orthorhombic Ca2MgAsSb (Cmc21), P = 2 GPa
functional: PBEsol
atomic volume: 25.9 A^3/atom

monoclinic TaW2CN2 (Cm)
functional: PBEsol
atomic volume: 10.3 A^3/atom

Ti2N2O (Fmmm)
functional: LDA
atomic volume: 13.6 A^3/atom

Cu2POF5 (Imm2)
functional: r2SCAN
remark: doubtful: it relaxed to a cell whose proportions differ from the given one's by over 8%
atomic volume: 13.7 A^3/atom

tetragonal In4N2PAs (I-4)
functional: r2SCANh
atomic volume: 20.3 A^3/atom

monoclinic GaY2BP4 (Pm)
functional: PET-OMat-S (machine-learned potential)
atomic volume: 19.5 A^3/atom

tetragonal Tl2HgSiSe4 (I-42m)
functional: HSE06
atomic volume: 28.1 A^3/atom

tetragonal Na4SSe (P4/mmm)
functional: LDA
atomic volume: 23.1 A^3/atom

hexagonal KScO2 (P63/mmc)
functional: SevenNet-l3i5 (machine-learned potential)
atomic volume: 14.1 A^3/atom

antiperovskite Ca3SnO (Pm-3m)
functional: r2SCAN
atomic volume: 22.5 A^3/atom
experimental value: volume 22.59 Å³/atom (diffraction)

hexagonal CsDyS2 (P63/mmc)
functional: PBEsol
atomic volume: 27.8 A^3/atom

trigonal cadmium metaarsenate (CdAs2O6) (P-31m)
functional: LDA
atomic volume: 10.7 A^3/atom
experimental value: volume 10.91 Å³/atom (293 K, diffraction)